Computed values

Task: estimate the DFT (PBE) result for wurtzite indium arsenide.
Answer: bulk modulus 48 GPa
Measurements on InAs (phase not stated) find a bulk modulus of 57.9 GPa (293 K, from single-crystal elastic constants).

Task: estimate the MACE-MPA-0 (machine-learned potential) result for AuPd in P4/mmm, #123 (on the lattice of AuCu).
Answer: bulk modulus 252 GPa

Task: estimate the PET-OMat-S (machine-learned potential) result for matlockite-type SrFCl in P4/nmm.
Answer: bulk modulus 47 GPa
When SrFCl (P4/nmm) is measured, the bulk modulus is 53.7 GPa.

Q: What does PET-OMat-S (machine-learned potential) give for ZnSiPSb in Pmm2, #25?
A: The bulk modulus is 62 GPa.

Task: estimate the DFT (PBEsol) result for ThPt2 in Fd-3m (on the lattice of ThIr2) (remark: doubtful: differences from other cells or methods may come from unequal k-meshes, smearings or other settings).
Answer: bulk modulus 239 GPa

Q: What does PET-OMat-S (machine-learned potential) give for BaLaNi2S6 in Fm-3m?
A: The bulk modulus is 83 GPa.

Task: estimate the PET-OMAD-S (machine-learned potential) result for GeSi$_{2}$O$_{6}$ in C2, #5 (on the lattice of SnSi2O6).
Answer: bulk modulus 26 GPa

Q: What does MACE-MPA-0 (machine-learned potential) give for FeNiSi4 in R-3m?
A: The bulk modulus is 147 GPa.

Task: estimate the DFT-LDA result for rock-salt HfN in Fm-3m.
Answer: bulk modulus 310 GPa
Measurements on HfN (Fm-3m) find a bulk modulus of 306 GPa (rock salt).

Q: What does PET-OMat-S (machine-learned potential) give for simple cubic tin?
A: The bulk modulus is 47 GPa.
When Sn (tetragonal, I41/amd) is measured, the bulk modulus is 55.4 GPa (298 K).

Task: estimate the GFN1-xTB (tight binding) result for Ga$_{5}$AlAs$_{6}$ in R3, #146.
Answer: bulk modulus 54 GPa

Task: estimate the PBE+D3(BJ) result for InTe in Fm-3m.
Answer: bulk modulus 47 GPa
In experiments on it, the bulk modulus is 69.7 GPa (6-coordinate).